## hexagonal CaGa₂ intermetallic (P6/mmm)
DFT-PBEsol results
density of states within about 0.2 eV of the Fermi level: 0.434 states/eV per atom
mean Fermi velocity: 7.127 10⁵ m/s

## monoclinic hafnium sesquioxide (Hf₂O₃) (C2/m), uniaxially strained by +1.5% along [010]
DFT-PBEsol results
density of states within about 0.2 eV of the Fermi level: 0.374 states/eV per atom
energy relative to the unstrained cell: 1.725 meV/atom
uniaxial stress, positive in tension: 2.786 GPa

## ZnY2Pd3 (P4/mmm), +1% biaxial strain in the (001) plane
LAK results
remark: doubtful: the k-mesh, or the interpolation on it, may be too coarse
density of states within about 0.2 eV of the Fermi level: 0.460 states/eV per atom

## Cu7Cd (Fm-3m), at 5 GPa
LAK results
density of states within about 0.2 eV of the Fermi level: 0.291 states/eV per atom

## orthorhombic Hf₂BAs (Cmcm)
DFT-PBEsol results
density of states within about 0.2 eV of the Fermi level: 0.362 states/eV per atom
shear modulus (Hill average): 101.5 GPa
Young's modulus (Hill average): 246.7 GPa
Poisson's ratio (Hill average): 0.215
longitudinal speed of sound in a polycrystal: 4.893 km/s
transverse speed of sound in a polycrystal: 2.949 km/s

## monoclinic Co₂CuAl₄ intermetallic (C2/m)
DFT-HSE06 results
density of states within about 0.2 eV of the Fermi level: 0.248 states/eV per atom
spin polarisation near the Fermi level: -23.91 %
largest spin moment on one atom: 1.608 μB

## PtTa2S4Se2 (C2/m), at 1.5 GPa
r²SCAN+D3(BJ) results
density of states within about 0.2 eV of the Fermi level: 0.141 states/eV per atom

## monoclinic Pt₂Cu₃Au₃ intermetallic (P2/m)
WC+SOC results
density of states within about 0.2 eV of the Fermi level: 0.422 states/eV per atom

## orthorhombic TaMoRuNi₅ intermetallic (Pmm2)
DFT-r2SCAN results
density of states within about 0.2 eV of the Fermi level: 1.132 states/eV per atom

## trigonal U₂PN₂ (P3̄m1)
HSE12 results
density of states within about 0.2 eV of the Fermi level: 0.257 states/eV per atom
spin polarisation near the Fermi level: 100 %
largest spin moment on one atom: 1.309 μB
expt.: ordered moment 1.7 μB (for U, at 4 K, by neutron diffraction)

## tetragonal ZrRh₆Ga intermetallic (P4/mmm)
r²SCAN-L results
density of states within about 0.2 eV of the Fermi level: 0.794 states/eV per atom

## ScZr2Rh4Zn (R-3m)
rSCAN results
density of states within about 0.2 eV of the Fermi level: 0.595 states/eV per atom

## tetragonal HfPd intermetallic (P4/nmm), (110) in-plane biaxial strain of +3%
DFT-HSE06 results
density of states within about 0.2 eV of the Fermi level: 0.595 states/eV per atom
mean Fermi velocity: 2.881 10⁵ m/s
energy relative to the unstrained cell: 26.52 meV/atom
mean in-plane stress, positive in tension: 7.303 GPa

## monoclinic ruthenium palladium nickel silicide (RuPd₂NiSi₄) (Pm), uniaxially strained by +1% along [010]
sX-LDA results
density of states within about 0.2 eV of the Fermi level: 0.155 states/eV per atom

## TiPt2Si6 (P-3m1)
DFT-r2SCAN results
density of states within about 0.2 eV of the Fermi level: 0.384 states/eV per atom

## ReCo3 (P63/mmc), on the lattice of ReIr3
DFT-r2SCAN results
remark: doubtful
density of states within about 0.2 eV of the Fermi level: 0.943 states/eV per atom

## Ag2Pt2Ga (Immm), on the lattice of Mg2Pt2Ga
DFT-PBEsol results
density of states within about 0.2 eV of the Fermi level: 0.256 states/eV per atom

## La4AsPTe2 (Pmm2), -3% biaxial strain in the (001) plane, other dimensions held
EV93 results
density of states within about 0.2 eV of the Fermi level: 0.357 states/eV per atom

## ScPt2Hg (P4/mmm)
LAK results
density of states within about 0.2 eV of the Fermi level: 0.443 states/eV per atom
mean Fermi velocity: 5.873 10⁵ m/s

## B2 NiMn (Pm3̄m)
DFT (LDA) results
density of states within about 0.2 eV of the Fermi level: 0.909 states/eV per atom
mean Fermi velocity: 3.071 10⁵ m/s
spin polarisation near the Fermi level: -48.59 %
largest spin moment on one atom: 3.240 μB

## trigonal Pt₂Ni₃Pb₄ intermetallic (P3m1), in the Pt₂Ni₃Sn₄ lattice
DFT-HSE06 results
density of states within about 0.2 eV of the Fermi level: 0.352 states/eV per atom

## trigonal thulium oxyselenide (Tm₂O₂Se) (P3̄m1)
PBEsol+SOC results
density of states within about 0.2 eV of the Fermi level: 2.873 states/eV per atom
largest spin moment on one atom: 1.535 μB
largest orbital moment on one atom, in size: 2.560 μB

## AlB2-type manganese diboride
DFT-r2SCAN results
remark: not the ground state
density of states within about 0.2 eV of the Fermi level: 0.403 states/eV per atom
shear modulus (Hill average): 106.7 GPa
Young's modulus (Hill average): 261.1 GPa
elastic constant C11: 459.5 GPa
elastic constant C44: 85.67 GPa
largest spin moment on one atom: 2.988 μB
expt.: ordered moment 2.6 μB (for Mn, 77 K)

## TaNb4As5 (R-3m), at 6 GPa
DFT (LDA) results
density of states within about 0.2 eV of the Fermi level: 0.845 states/eV per atom

## tetragonal ReCoIn intermetallic (I4mm), in the MnCoIn lattice
HISS results
density of states within about 0.2 eV of the Fermi level: 0.734 states/eV per atom
mean Fermi velocity: 3.717 10⁵ m/s

## MnCo2Ge (Fm-3m), +2% biaxial strain in the (111) plane, other dimensions held
HISS results
density of states within about 0.2 eV of the Fermi level: 0.316 states/eV per atom
spin polarisation near the Fermi level: -44.21 %
largest spin moment on one atom: 4.259 μB
expt.: unstrained MnCo2Ge (Fm-3m): ordered moment 3.61 μB (for Mn, spin moment, neutron scattering)

## ε-Fe2N-type ditungsten carbide
DFT-PBEsol results
density of states within about 0.2 eV of the Fermi level: 0.566 states/eV per atom

## BaScCoO6 (P312), on the lattice of BaScIrO6
DFT (LDA) results
density of states within about 0.2 eV of the Fermi level: 0.661 states/eV per atom
spin polarisation near the Fermi level: -99.77 %
largest spin moment on one atom: 1.474 μB

## monoclinic nickel tin bismuth antimonide (NiSnBiSb) (Pm)
mBEEF results
density of states within about 0.2 eV of the Fermi level: 0.509 states/eV per atom

## orthorhombic Ru₂Ni₄CoCu intermetallic (C222)
DFT-r2SCAN results
density of states within about 0.2 eV of the Fermi level: 1.322 states/eV per atom

## trigonal Ge₆O (P3̄1m)
PBEsol+U results
remark: doubtful
density of states within about 0.2 eV of the Fermi level: 0.459 states/eV per atom

## trigonal NbSn₂S₅Se (P3m1), uniaxially strained by -2.25% along [112̄0]
DFT-r2SCAN results
density of states within about 0.2 eV of the Fermi level: 0.251 states/eV per atom